We ran Boltzmann equation in r2SCAN+rVV10 on rhombohedral InGeSe [R-3m, rhombohedral] and found that its coherence fraction κC/(κP + κC) at 300 K from r2SCAN BTE calculations is 0.00 %, its κL,max/κL,min (r2SCAN+vdW, 300 K) is 8.4, its minimum principal component of κph(300 K) from the BTE at the r²SCAN level is 1.93 W m⁻¹ K⁻¹, its r2SCAN+vdW average phonon linewidth-to-frequency ratio at 300 K is 0.6 % and its BTE-calculated mean phonon thermal conductivity κph at 300 K using the r²SCAN functional is 11.46 W m⁻¹ K⁻¹.
When monoclinic SbSe₂ [C2/m, monoclinic] is calculated with G₀W₀@r2SCAN, the G0W0 onset of fast impact ionisation for electrons is 4.87 eV, the computed G0W0 quasiparticle gap used in the ionisation rate calculation is 1.46 eV, the onset of fast hole impact ionization (II) in one-shot GW is 3.7 eV and the hot-electron lifetime 15 eV above the conduction band edge (G0W0) is 0.47 fs.
We ran DFT-HSE06 on monoclinic AuAsO₄ [C2/c, monoclinic] and found that its phonon thermal conductivity along a at 300 K from the BTE with HSE06 force constants is 13.32 W m⁻¹ K⁻¹, its lattice thermal conductivity κb at 300 K from HSE06 BTE calculations is 5.18 W m⁻¹ K⁻¹, its lattice thermal conductivity along the c axis at 300 K (BTE, HSE06) is 11.50 W m⁻¹ K⁻¹, its MFP below which phonons contribute 50% of κ_lat at 300 K (HSE06, BTE) is 49.7 nm, its isotopically pure mean κL at 300 K (HSE06, BTE) is 9.90 W m⁻¹ K⁻¹ and its four-phonon scattering fraction for heat-carrying phonons at 300 K (BTE, HSE06) is 30.4 %.
When tetragonal Zn₂GeS₄ [I-4, tetragonal] is calculated with DFT-r2SCAN, the clamped-ion dielectric permittivity ε(∞) is 5.71, the frequency of the softest optical mode at the Brillouin-zone center is 100 cm-1, the maximum phonon frequency ω_max at Γ (with NAC) is 414 cm-1 and the maximum eigenvalue of the total (electronic + ionic) static dielectric tensor is 8.81.
We ran DFT-r2SCAN on tetragonal AlCuGeS₄ [I-4, tetragonal] and found that its bulk modulus K is 51 GPa.
When cubic dititanium carbide [Fd-3m, cubic] is calculated with isotropic Eliashberg theory in r2SCAN, the Tc (iso. Eliashberg, r2SCAN, incl. any SOC correction) is 0.0 K.
We ran HSE06+D3 on Ca2CdSb2 [Pnma] and found that its computed direct band gap is 0.57 eV, its volumetric mass density is 5.25 g/cm^3 and its energy above the convex hull of competing phases is -27 meV/atom.
We ran DFT-r2SCAN on the tetragonal GaCo₄Mn₃ (100) surface [I4/mmm, tetragonal] and found that its E_vac − EF is 4.50 eV.
We ran a fit to the RPA's screening (on r2SCAN's bands) on CaIn2P2 [P63/mmc] and found that its reciprocal screening length is 1.20 Å⁻¹.
We ran r2SCAN, with independent particles on cubic Hf₃ScN₄ [Pm-3m, cubic] and found that its imaginary refractive index k of the film at 248 nm is 0.69 and its film refractive index at 248 nm is 2.55.
We ran DFT-HSE06 on tetragonal gadolinium fluorosulfide [P4/nmm, tetragonal] and found that its computed band gap Eg is 2.24 eV. In experiments on GdSF (P4/nmm), the band gap is 2.53 eV (optical absorption edge).
When FeB-type manganese monoboride is calculated with DFT-r2SCAN, the volumetric mass density is 6.56 g/cm^3, the energy above the convex hull of competing phases is -81 meV/atom, the cohesive energy per atom is 5.18 eV per atom and the D(EF) is 0.19 per eV per atom. Experimentally, MnB (Pnma) has a density of 6.45 g/cm³ (orthorhombic, 298 K).
When triclinic WAs₁₄O₂₄ [P1, triclinic] is calculated with DFT-HSE06, the computed band gap Eg is 4.86 eV.
When orthorhombic Ti₃Sr₂O₈ [Cmm2, orthorhombic] is calculated with r2SCANh, the heat of formation is -3.42 eV per atom.
When Zn3BeS4 [I-42m] is calculated with r2SCANh, the computed band gap Eg is 4.04 eV.
When the (110) surface of Na5Ca2 [I4/mmm] is calculated with DFT-r2SCAN, the surface energy σ is 0.31 J/m².
We ran r2SCAN+rVV10 on tetragonal SnBeCu₂Te₄ [I-4, tetragonal] (remark: without LO-TO splitting) and found that its top zone-centre optical mode is 431 cm-1.
We ran the Bethe-Salpeter equation (on r2SCAN's bands) on GaLiSi₂O₆ clinopyroxene [C2/c, monoclinic] and found that its BSE-calculated electron–hole binding energy of the lowest-lying spin-singlet exciton is 0.663 eV, its exciton singlet–triplet splitting is 164.3 meV, its lowest bright exciton oscillator strength for optimally polarised light is 2.686 per nm³, its first bright exciton's total oscillator strength is 0.90 per nm³, its energy of the first non-dark singlet exciton relative to the lowest singlet is 0.000 meV and its splitting between the lowest singlet and the lowest bright exciton is 0.000 meV.
We ran Boltzmann equation in the hybrid HSE06, with Ti's mass set to 178.5 on pseudobrookite magnesium dititanate (temperature: 300, mass of: Ti, mass: 178.5) and found that its average κL at 300 K (HSE06 BTE, one element's mass modified) is 8.45 W m⁻¹ K⁻¹, its largest eigenvalue of the κl tensor at 300 K (Peierls–Boltzmann equation, HSE06, mass of one species rescaled) is 10.21 W m⁻¹ K⁻¹, its smallest principal value of the HSE06 BTE lattice thermal conductivity tensor at 300 K with the mass of one element artificially altered is 6.74 W m⁻¹ K⁻¹, its κph along the most conductive direction divided by κph along the least conductive at 300 K (Peierls–Boltzmann equation, HSE06, one element's mass artificially changed) is 1.52, its HSE06-BTE mean phonon thermal conductivity κph at 300 K with no isotope disorder and the mass of one element substituted is 8.53 W m⁻¹ K⁻¹ and its mean relative phonon linewidth at 300 K (BTE, HSE06, one element's mass changed) is 3.11 %.
When rhombohedral ordered Zr₀.₅Ti₀.₅C [R-3m, rhombohedral] is calculated with DFT-r2SCAN, the heat of formation is -0.93 eV per atom.
When Sr2Ir2Ge [C2/c] is calculated with r2SCAN, from the Fermi surface, the mean free-carrier plasma frequency ωpl is 1.77 eV.
We ran DFT-r2SCAN on the tetragonal FeLaSrO₄ (110) surface [I4mm, tetragonal] and found that its ionization energy is 4.68 eV.
When rhombohedral FeCuO₃ [R-3, rhombohedral] is calculated with r2SCAN+U, the phonon mean free path at 50% cumulative lattice thermal conductivity at 300 K (BTE, r2SCAN+U) is 56.3 nm and the r2SCAN+U BTE 4ph share of heat-carrying phonon scattering at T = 300 K is 3.6 %.
When orthorhombic Al₅Cu₇Zr [Imm2, orthorhombic] is calculated with DFT-r2SCAN, the λ⟨ω²⟩ (r2SCAN, with any SOC correction) is 132 meV² and the logarithmic moment ω_log of the Eliashberg spectral function at the r2SCAN level, after any spin-orbit correction is 19.6 meV.